First-principles data

- chalcopyrite CuGaS2 (I-42d): r2SCAN+rVV10 highest zone-center phonon frequency with LO-TO splitting 395 1/cm
- NbMn2 Laves phase: revPBE+D3 E_form -0.19 eV/atom; vs experimental value: formation enthalpy = -45.04 kJ/mol (C14 Laves, MgZn2-type, 298 K, drop isoperibolic calorimetry in Ni bath)
- orthorhombic BaEu2ZnO5 (#62): r2SCAN0 Eu spin moment 5.92 μ_B
- layered LiVO2 (#166): BLYP longitudinal wave velocity vl 7.14 km s⁻¹, S-wave velocity VS 4.05 km s⁻¹, θD 628 K
- cubic Mo3Sb7 (#229): PBEsol Mo spin moment 0.00 μ_B
- cubic Li2Pd3B (#212): B3LYP E_form -0.58 eV/atom
- scheelite-type BaWO4 (I41/a): RPBE (remark: of the electrons alone, at long wavelengths) RI 1.79, birefringence 0.00636; vs experimental value: refractive index = 1.84 (tetragonal, at 1064 nm)
- Cr3C2 (Pnma): PBE a 5.481 Å, unit-cell parameter b 2.789 Å, lattice parameter c 11.464 Å; vs experimental value: a = 5.533, b = 2.829, c = 11.472 Å (diffraction, on the paper's own axes)
- hexagonal perovskite Ba5Nb4O15: r2SCAN+D4 average volume per atom 14.3 Å^3/atom; vs experimental value: volume = 14.28 Å³/atom (298 K, diffraction)
- monoclinic K2Si2O5 (#9): r2SCAN E_form -2.73 eV/atom; vs experimental value: formation enthalpy = -2508.7 kJ/mol, or -2.889 eV/atom (monoclinic, 298 K)
- cubic ZrC: OFR2 orientation-averaged shear modulus G 172 GPa, isotropic Young's modulus 414 GPa, polycrystalline Poisson's ratio ν 0.202, c11 490 GPa, c12 102 GPa, c13 102 GPa; vs experimental value: shear modulus = 162 GPa (298 K), Young's modulus = 400 GPa (B1), Poisson's ratio = 0.19 (298 K), C11 = 472 GPa (rock salt, single crystal), C12 = 100 GPa (roughly, at room temperature, from phonon dispersion curves)
- skutterudite CeRu4P12: r2SCAN0 computed min. direct gap 0.87 eV; vs experimental value: optical gap = 0.2 eV (filled skutterudite, optical)
- cubic Ni2MnGa (#225): BEEF-vdW a 5.850 Å; vs experimental value: a = 5.82 Å (L2_1 Heusler, austenite, above martensitic transformation, approximate, neutron diffraction)
- filled skutterudite PrFe4P12: PBE+D3 bulk elastic modulus 171 GPa
- orthorhombic GeS (Pnma), on the r2SCAN+rVV10 structure: CAM-B3LYP computed min. direct gap 4.30 eV; vs experimental value: smallest direct gap = 1.7 eV (single crystal, 20 K, photoreflectance)
- LiBaB9O15 (R-3c): r2SCAN atomisation energy per atom 6.63 eV/atom
- cubic Er2CdS4 (#227): rev-vdW-DF2 E_form -1.75 eV/atom
- Fe3C-type Pd3Si: HSE06+D3 average volume per atom 13.8 Å^3/atom
- colquiriite LiCaAlF6: r2SCAN+D3 a 4.968 Å, lattice parameter c 9.614 Å; vs experimental value: a = 5.008, c = 9.643 Å
- orthorhombic SmAlO3 (#62): r2SCAN+D3 (remark: of the electrons alone, at long wavelengths) RI 2.02, birefringence 0.0415
- gamma-InSe: LDA average volume per atom 27.8 Å^3/atom
- jeppeite (K2Ti6O13) (C2/m): HSE06 computed min. direct gap 4.63 eV; vs experimental value: band gap = 3.5 eV (powder)
- triclinic Rb2In2(Te4O10)(TeO3)2 (#2): r2SCAN+D3 computed band-gap energy 3.50 eV
- CdI2-type VCl2 (#164): rVV10 (remark: in its own antiferromagnetic order) net spin moment 0.00 Bohr magnetons per atom